Simulation summary

We ran DFT-HSE06 on CGa2S in I-42d, No. 122 (on the lattice of Al2CS) and found that its calculated band gap Eg is 2.5 eV. We ran DFT-HSE06 on β-Mn2O7V2 in C2/m, No. 12 and found that its calculated band gap Eg is 2.6 eV. In experiments on Mn2O7V2 (C2/m), the band gap is 1.75 eV (beta, monoclinic thortveitite-like, powder, UV-vis diffuse reflectance). When BiNY2 in P4/nmm, No. 129 is calculated with DFT-HSE06, the calculated band gap Eg is 0.0 eV. We ran SCAN0 on C11H20N2O3 in P1 (at 2 GPa) and found that its calculated band gap Eg is 7.5 eV. We ran DFT-HSE06 on BiF6V in R-3, No. 148 and found that its calculated band gap Eg is 3.6 eV. We ran DFT-HSE06 on CoPtTiZn in F-43m, No. 216 (on the lattice of TiCoNiZn) and found that its calculated band gap Eg is 0.0 eV. When Sr2LaFe3O9 in P-3m1 (+1% biaxial strain in the (0001) plane, other dimensions held) is calculated with DFT-HSE06, the calculated band gap Eg is 0.0 eV. We ran r²SCAN+rVV10 on ordered TiSe1.5Te0.5 in P3m1, No. 156 (remark: doubtful: the gap is so narrow that the bands may be crossed or inverted) and found that its calculated band gap Eg is 0.0 eV. When Cl2O2U in R-3m, No. 166 is calculated with DD-RSH-CAM, the calculated band gap Eg is 5.8 eV. We ran DFT-HSE06 on BrI3Rb2Sn in I4mm, No. 107 and found that its calculated band gap Eg is 1.3 eV. We ran optB88-vdW on Sc2S3 in Fddd and found that its calculated band gap Eg is 1.0 eV. Measurements on it find a band gap of 2.8 eV. When InU in P4/mmm, No. 123 is calculated with DFT-HSE06 (remark: doubtful: it relaxed to a cell whose proportions differ from the given one's by over 8%), the calculated band gap Eg is 0.0 eV. We ran r²SCAN+D3(BJ) on C6H12Bi2O8 in P-1, No. 2 and found that its calculated band gap Eg is 2.0 eV. We ran DFT-HSE06 on Al3Cu4 in Immm, No. 71 (remark: doubtful: it relaxed to a cell whose proportions differ from the given one's by over 8%) and found that its calculated band gap Eg is 0.0 eV. Experiment gives Al3Cu4 (monoclinic) a band gap of 0 eV (metallic, no gap). We ran DSH on Cs2AgBiCl6 double perovskite in Fm-3m (-0.75% biaxial strain in the (001) plane) and found that its calculated band gap Eg is 4.0 eV. Experimentally, unstrained Cs2AgBiCl6 (elpasolite (double perovskite), Fm-3m) has a band gap of 2.77 eV (powder, indirect). When HfZr2Pt4Ge4 in Immm (on the lattice of HfZr2Ni4Ge4) is calculated with DFT-HSE06, the calculated band gap Eg is 0.0 eV. When Co3FeMnNi3 in Cccm, No. 66 (+1% biaxial strain in the (001) plane) is calculated with DFT-HSE06, the calculated band gap Eg is 0.0 eV. We ran HSE06+D3(BJ) on S2Se2Te2W3 in P3m1, No. 156 (P3m1 order with 4% unlike pairs) and found that its calculated band gap Eg is 0.5 eV. We ran PBEsol+DMFT on TiC in Cmmm and found that its calculated band gap Eg is 0.0 eV. We ran DFT-PBEsol on B2FeW in Pnma, No. 62 (+2% uniaxial strain along [001]) and found that its calculated band gap Eg is 0.0 eV. When ordered Au2Se0.5S0.5 in R-3m, No. 166 is calculated with DFT-HSE06, the calculated band gap Eg is 0.0 eV. We ran r²SCAN+SOC on HfMn2Zn3 in P4/mmm, No. 123 (remark: not the ground state) and found that its calculated band gap Eg is 0.0 eV. We ran DFT-PBEsol on CoPd2Si4Ti2 in P-3m1, No. 164 (+1.6% uniaxial strain along [11-20]) and found that its calculated band gap Eg is 0.0 eV. When W in I4/mmm, No. 139 is calculated with HSEsol, the calculated band gap Eg is 0.0 eV. Experiment gives W (phase not stated) a band gap of 0 eV (a metal, no gap). We ran r²SCAN+SOC on Hf2Se7TeZr2 in Cm, No. 8 and found that its calculated band gap Eg is 0.0 eV. We ran PBEsol+DMFT on MnBiO3 in Pm-3m and found that its calculated band gap Eg is 0.0 eV. Measurements on MnBiO3 (monoclinic distorted perovskite, C2/c) find a band gap of 0.9 eV (powder, soft X-ray emission and absorption). When orthorhombic BeN2Si in Pna21, No. 33 (-1% biaxial strain in the (010) plane) is calculated with DFT-r2SCAN, the calculated band gap Eg is 5.8 eV. When Ga2O6SnZn in R3, No. 146 (+3% uniaxial strain along [11-20]) is calculated with DFT-HSE06, the calculated band gap Eg is 3.6 eV. When Cd2Hg2S3Se in P4/mmm, No. 123 is calculated with DFT-HSE06, the calculated band gap Eg is 0.0 eV. We ran HSE06+D3(BJ) on C16H6Cl2N4 in P21/c, No. 14 (at 1 GPa) (remark: doubtful: the cell may not be fully relaxed) and found that its calculated band gap Eg is 2.1 eV. When O7SSi4 in R3, No. 146 is calculated with DFT-r2SCAN, the calculated band gap Eg is 3.2 eV. We ran DFT-HSE06 on C2La2N4O in C2/c, No. 15 and found that its calculated band gap Eg is 4.6 eV.